First-principles data

orthorhombic RuOs3Al12 [No. 38]; HSE; magnetic moment: 0.00 μB per atom
trigonal PtTe2 [No. 164]; r2SCAN+D4, from the Fermi surface; mean plasma frequency: 3.99 eV; vs experiment: plasma energy = 3.43 eV (in the basal plane, 10 K, Drude-Lorentz fit to infrared conductivity)
cubic Sn3S4 [No. 221], (211) facet; r2SCAN+rVV10; surface energy: 0.15 J/m²
Li2ScMgSnSb [P3m1]; r²SCAN; free path beyond which half of the heat is carried at 300 K by the Boltzmann equation in r2SCAN: 20.4 nm; share of the heat-carrying phonons' scattering that is by four-phonon collisions at 300 K by the Boltzmann equation in r2SCAN: 8.8 %; share of the lattice thermal conductivity in r2SCAN at 300 K that is left in grains of 50 nm: 68 %
monoclinic CaCu2SnO4 [No. 12]; r²SCAN; formation energy: -1.71 eV per atom
rhombohedral AuIn2 [No. 166]; r²SCAN; magnetic moment: 0.00 μB per atom
LiIr2As [Fm-3m]; GGA-PBEsol; density: 15.07 g/cm³; states at Fermi level: 0.18 per eV per atom
cubic YOF [No. 216]; r2SCAN, harmonic; lowest optical phonon at Γ (negative if imaginary) by r2SCAN: 268 cm⁻¹; highest phonon at Γ without the LO shift by r2SCAN: 434 cm⁻¹; lowest phonon among the waves that double the cell (negative if imaginary) by r2SCAN: 129 cm⁻¹; most imaginary phonon (negative, or 0 if there is none) by r2SCAN: 0 cm⁻¹; top of the phonon spectrum by r2SCAN: 564 cm⁻¹; mean phonon frequency by r2SCAN: 304 cm⁻¹
HfTa4C4 [I4/m]; r²SCAN; formation energy: -0.75 eV per atom
orthorhombic Ta10Ga5GeC2 [No. 38]; r2SCAN, intrinsic part, bands filled at 300 K; spin Hall conductivity in r2SCAN: -1496 ħ/e S/cm; spin Hall conductivity in r2SCAN with the spin along its own flow: 42 ħ/e S/cm
tetragonal Cu3GaS4 [No. 121]; r²SCAN; width of the clear window above the lowest plasmon: 0.44 eV; width of the hyperbolic range of photon energy: 0.00 eV; chroma C*: 17; lightness L*: 30; redness a*: 13; yellowness b*: -10
tetragonal AlHf2TaO8 [No. 121], (105) facet; GGA-PBEsol; surface energy: 1.43 J/m²